DFT (PBEsol) gives Sr2NiCu (R3m, rhombohedral) an atomic volume of 29 Å3/atom.
PET-OMat-S (machine-learned potential) gives PbHg4S3Se2 (C2/m, monoclinic) a lowest q = 0 optical phonon frequency ν_opt (minus sign if imaginary) of -94.34 1/cm.
DFT (r2SCAN) gives CdHg2Zn2Te5 (R3m, rhombohedral) a calculated density of 6.534 g/cm3, an average nearest-neighbor distance ⟨dNN⟩ of 2.728 Å, an a of 4.509 Å, a c of 55.52 Å and a mean Cd-site bond distance (CN = 4) of 2.810 Å.
vdW-DF2 gives TiPtHg (P4/nmm) (on the lattice of TiPtAu) a D(E) averaged from about 0.2 eV below to about 0.2 eV above EF of 0.959 states/eV per atom.
SOGGA11 predicts that BaCrF6 (R-3m, rhombohedral) (at 4 GPa) has an atomic volume of 16 Å3/atom. When BaCrF6 (R-3m) at ambient pressure is measured, the volume is 13.83 Å³/atom (diffraction).
DFT (r2SCAN) gives hexagonal Ni2P a formation energy of -0.5 eV/atom. Experiment gives it a formation enthalpy of -44 kcal/mol (298 K).
DFT (r2SCAN) gives Sr2Mn2OTe2F2 (I4/mmm) a calculated bandgap energy of 1.2 eV.
evGW0@r2SCAN predicts that Cd3Hg2S4Te (Imm2, orthorhombic) (-3% biaxial strain in the (100) plane) has a calculated bandgap energy of 0.7 eV.
PET-OMAD-S (machine-learned potential) predicts that Ta3Mo5 (P-4m2, tetragonal) has a stiffness matrix element C44 of 63.11 GPa, a Poisson's ratio (Voigt–Reuss–Hill average) of 0.352, a polycrystalline longitudinal sound velocity of 5.024 km s⁻¹, a polycrystalline shear wave velocity of 2.401 km s⁻¹ and a Debye temperature ΘD from the average sound velocity of 318.6 K.
DFT (r2SCAN) predicts that CuAg2Pd (I4/mmm, tetragonal) has a calculated density of 10.50 g/cm3, an average nearest-neighbor distance ⟨dNN⟩ of 2.783 Å, an a of 3.938 Å, a c of 7.868 Å and a mean Pd-site bond distance (CN = 12) of 2.784 Å.
WC predicts that PdB3 (P-6m2, hexagonal) has a D(E) averaged from about 0.2 eV below to about 0.2 eV above EF of 0.313 states/eV per atom and a Fermi-surface average of vF of 5.456 10⁵ m/s.
DFT (r2SCAN) predicts that Cs2ScLuS4 (P-3m1, trigonal) has a hole conductivity effective mass (directional harmonic mean) of 0.656 mₑ.
EAM (force field) predicts that Mo2WAl (Fm-3m, cubic) has an atomic volume of 16 Å3/atom.
DFT (PBEsol) predicts that Mg2Cd4SeTe5 (P3m1) has a hole conductivity effective mass (directional harmonic mean) of 0.226 mₑ, a Hill shear modulus of 13.40 GPa, a Young's modulus (Voigt–Reuss–Hill average) of 36.22 GPa, a stiffness matrix element C11 of 62.60 GPa and a stiffness matrix element C12 of 31.85 GPa.
PBE0 gives Au3PSe4 (I-42m, tetragonal) a calculated bandgap energy of 0.5 eV.
N12 predicts that CdZnSSe (P-4m2, tetragonal) (on the lattice of MgZnSSe) has a lowest q = 0 optical phonon frequency ν_opt (minus sign if imaginary) of 27.90 1/cm, a mean clamped-ion dielectric constant of 6.277 and a n_avg (long-wavelength limit, mean over directions) of 2.506.
ωB97X gives GaAl3N4 (P-4m2, tetragonal) (+2% biaxial strain in the (100) plane) a calculated minimum vertical band gap of 9.493 eV. Experimentally, Al0.75Ga0.25N (alloy, wurtzite, P63mc) has a band gap of 5.25 eV (film, 300 K, deep-UV photoluminescence).
r2SCAN+D3(BJ)-ATM gives BaAl2O4 (P6322, hexagonal) (+1.8% shear strain between [1-100] and [0001]) a total (electronic + ionic) dielectric constant of 12.
TPSS gives NbVB8 (C2/m, monoclinic) a D(E) averaged from about 0.4 eV below to about 0.4 eV above EF of 0.305 states/eV per atom.
DFT-LDA gives Co4Ni (Immm, orthorhombic) (remark: doubtful: it includes the strain energy of another functional's geometry) a formation energy of 0.0 eV/atom.
DFT (PBEsol) predicts that Ta4WMo (P4/mmm, tetragonal) has a lowest q = 0 optical phonon frequency ν_opt (minus sign if imaginary) of 47.55 1/cm, a ρab (phonon-limited, 300 K) of 9.037 μΩ cm, a c-axis ρe-ph at 300 K of 16.63 μΩ cm, an electron-phonon coupling strength λ of 0.534 and an electron mean free path λ (300 K) of 7.301 nm.
DFT (PBEsol) gives BaSrSi4 (F-43m, cubic) a compression modulus of 33 GPa.
r2SCAN+D3(BJ)-ATM gives Rb2Li2ThO4 (C2/m) (+1.5% biaxial strain in the (010) plane) a lowest q = 0 optical phonon frequency ν_opt (minus sign if imaginary) of 43.01 1/cm, a mean clamped-ion dielectric constant of 3.199 and a n_avg (long-wavelength limit, mean over directions) of 1.788.
MVS predicts that PbMgSnTe3 (Imm2, orthorhombic) has a conduction-band effective mass of 0.24 mₑ.